According to HSE06, CsHgAlTe3 (C2/c, #15) has a computed band gap of 2.06 eV. According to r²SCAN, eta-Ta2N3 has a computed band gap of 0.00 eV. At the HSE06 level, Mg3ZnSb4 (P21, #4) shows a computed band gap of 1.04 eV. At the HSE06 level, RbLi2ErBr4Cl2 (C2, #5) (remark: 4f levels left out) shows a computed band gap of 6.04 eV. According to HSE06, MgCd3Se4 (P-43m, #215) has a computed band gap of 2.04 eV. At the HSE06 level, Tl2MgNiAl10F36 (P3m1, #156) shows a computed band gap of 6.70 eV. According to HSE06, Pb2HfTiO6 (R3, #146) has a computed band gap of 3.67 eV. At the an optimally tuned hybrid with spin-orbit coupling level, Ag2BeGeSe4 (I-4) shows a computed band gap of 1.95 eV. At the HSE06 level, Li2BiInS4 (P2/c) shows a computed band gap of 1.40 eV. At the DD-r²SCANH level, LiMgAlF6 (P-31c, #163) shows a computed band gap of 14.59 eV. According to HSE06, ZnGa2SiSb4 (I-4, #82) has a computed band gap of 0.65 eV. According to r²SCAN+rVV10, Mg3CdS4 (R-3m, #166) has a computed band gap of 2.40 eV. At the r²SCANh level, NaAsP2S6 (P1) shows a computed band gap of 2.63 eV. According to r²SCAN+rVV10, AuTaO4 (C2/c, #15) has a computed band gap of 1.34 eV. According to r²SCAN, samarium disulfide (SmS2) (Immm, #71) (remark: 4f levels left out) has a computed band gap of 1.67 eV. At the HSE06 level, MgZn3O4 (Pmn21, #31) shows a computed band gap of 3.21 eV. Experimentally, Mg0.25Zn0.75O (alloy, wurtzite, P63mc) has a band gap of 3.8 eV (film, 300 K, optical absorption). According to HSE06, Sn(TeO3)2 (P21/c, #14) has a computed band gap of 4.86 eV. According to r²SCANh, Ag2CuO4 (P21/c, #14) has a computed band gap of 0.00 eV. According to HSE06, AcVO4 (P21/c) has a computed band gap of 5.37 eV. At the r²SCAN+rVV10 level, SF4 (Fdd2) shows a computed band gap of 5.16 eV. At the HSEsol level, BiAsO3 (Cc, #9) shows a computed band gap of 3.56 eV. At the r²SCAN+rVV10 level, CsMnBi (P4/nmm) shows a computed band gap of 0.97 eV. According to HSE06+D3, SrCdSeS (R3m, #160) has a computed band gap of 2.85 eV. According to HSE06, MoO2Cl2 (Cmc21) has a computed band gap of 3.47 eV.